Simulation summary

crystal	space group	case	theory	remark	result	measured
Ba3ZrHf2O9	Cmmm	-	PBE	-	conduction-band effective mass 0.50 mₑ	-
Hf2Nb3N5	#166	under an applied pressure of 10 GPa	r2SCAN	-	V/N 10.8 Å3/atom	-
Hf2ZrTaO8	Pmm2	+0.5% biaxial strain in the (001) plane	revTPSS	doubtful	DOS within ~0.4 eV of EF 0.283 states/eV per atom	-
cristobalite-type germanium oxide	#92	-	HSE06@PBE	-	computed min. direct gap 5.303 eV	GeO2 (rutile, P42/mnm): band gap = 4.68 eV (10 K, optical absorption)